## Ba$_{4}$HfSnO$_{8}$ (space group C2/m, #12)
LDA results
computed energy gap: 3.32 eV

## Cs5LiSe3 (space group P-62m), at 2 GPa
LDA results
computed energy gap: 1.08 eV

## AsGa$_{2}$AlN$_{4}$ (space group P-4m2, #115)
r2SCAN+D4 results
computed energy gap: 0.00 eV

## CdSnS$_{2}$ (space group P-6m2, #187)
B3LYP results
computed energy gap: 1.39 eV

## ordered Hf$_{0.5}$Zr$_{0.5}$Sn$_{2}$S$_{6}$, ultrathin sheet, ε$_{xx}$ = +4%, other strain components zero, x ∥ shortest lattice vector
PBE0@PBE results
computed energy gap: 2.82 eV

## Pb2SSe (space group R-3m)
PBEsol results
computed energy gap: 0.17 eV
experimental value: PbS0.5Se0.5 (alloy, Fm-3m): band gap = 0.33 eV (300 K)

## monoclinic Ba$_{2}$BiTaO$_{6}$
r2SCAN+D3(BJ)-ATM results
computed energy gap: 2.82 eV
experimental value: Ba2BiTaO6 (R-3): band gap = 3.2 eV (film, 40 nm, optical absorption)

## Ta$_{2}$MoHg (space group Fm-3m, #225), at 12 gigapascals
r²SCAN results
computed energy gap: 0.00 eV

## ordered In$_{0.25}$Ga$_{0.75}$P (space group R3m, #160), biaxially strained by +2.4% in the (11-20) plane
HSE06 results
computed energy gap: 1.59 eV

## PbAl$_{2}$HfO$_{6}$ (space group P4/mmm, #123)
HSE06@PBE results
computed energy gap: 3.45 eV

## Li$_{2}$PbNb$_{2}$O$_{7}$ (space group I4/mmm, #139)
r2SCAN+rVV10 results
computed energy gap: 1.99 eV

## LaCuOSe (space group P4/nmm), -1% biaxial strain in the (001) plane
mBJ results
computed energy gap: 1.83 eV
experimental value: unstrained LaCuOSe (ZrCuSiAs type, P4/nmm): band gap = 2.8 eV

## ordered Mg$_{0.5}$Cd$_{0.25}$Zn$_{0.25}$O (space group Imm2, #44)
PBE0@PBE results
computed energy gap: 2.77 eV

## HfZrTiN3 (space group C2/m), +0.5% biaxial strain in the (001) plane
PBEsol results
computed energy gap: 0.00 eV

## 1T-SnSSe
HSE06@PBE results
computed energy gap: 1.40 eV
experimental value: SnSSe (alloy, P-3m1): band gap = 1.59 eV (nanostructure, diffuse reflectance)

## W$_{2}$NbCN$_{2}$ (space group Cm, #8), Cm-ordered, unlike-pair fraction 56%
TPSS results
computed energy gap: 0.00 eV

## Zn5S3Te2 (space group C2), +3% uniaxial strain along [010], other dimensions held
r²SCAN results
computed energy gap: 1.96 eV

## In2Ga2SSe3 (space group P3m1)
PBE+D3(BJ) results
computed energy gap: 0.55 eV

## β-quartz silica, biaxially strained by -1.6% in the (0001) plane
PBE+D3 results
computed energy gap: 5.66 eV
experimental value: unstrained SiO2 (phase not stated): band gap = 9.0 eV (indirect)

## Ge$_{2}$SiN$_{4}$ (space group Pm, #6), (001)-plane biaxial strain: +3%, cell clamped out of plane
HSE06@PBE results
computed energy gap: 3.67 eV

## B1 thallium chloride, same cell size and shape as KCl
PBE results
computed energy gap: 2.32 eV
experimental value: unstrained TlCl (Pm-3m): band gap = 3.22 eV (indirect)

## Ag$_{4}$In$_{2}$SnSb (space group Pmm2, #25), at 3 gigapascals
PBE+D3 results
computed energy gap: 0.00 eV

## B$_{4}$As$_{3}$Sb (space group Cm, #8), (001)-plane biaxial strain: -3%, cell clamped out of plane
GLLB-SC results
computed energy gap: 0.87 eV

## Rh$_{2}$O$_{3}$ (rhodium(III) oxide) (space group R-3c, #167), biaxially strained by +2% in the (0001) plane
HSE06 results
computed energy gap: 2.28 eV
experimental value: unstrained Rh2O3 (I, R-3c): band gap = 1.4 eV

## Cu$_{6}$AsPO$_{8}$ (space group P23, #195)
r²SCAN results
computed energy gap: 0.00 eV

## SrAl$_{2}$ZrO$_{6}$ (space group Imm2, #44), at 6 gigapascals
PBEsol results
computed energy gap: 3.44 eV

## WMo3S5Se3 (space group Pm), +1% uniaxial strain along [010]
HSE06@PBE results
computed energy gap: 1.21 eV

## defect chalcopyrite mercury gallium selenide, biaxially strained by -1% in the (001) plane
PBEsol results
computed energy gap: 0.93 eV
experimental value: unstrained HgGa2Se4 (I-4): band gap = 1.95 eV

## SnSi2C3 (space group I-4m2), +1.2% biaxial strain in the (001) plane
HSE06@PBE results
computed energy gap: 2.06 eV

## In$_{6}$Se$_{7}$ (space group P2$_{1}$/m, #11), -1% uniaxial strain parallel to [100]
r²SCAN results
remark: doubtful: the gap is so narrow that the bands may be crossed or inverted
computed energy gap: 0.13 eV
experimental value: unstrained In6Se7 (monoclinic, In6Te7 type, P21/m): band gap = 0.34 eV (indirect)

## α-LiBi
LDA (VWN)+SOC results
computed energy gap: 0.00 eV
experimental value: band gap = 0 eV (α, L1_0, a metal, no gap)

## NaBiSn$_{2}$O$_{6}$ (space group P4mm, #99)
HSE06 results
computed energy gap: 2.72 eV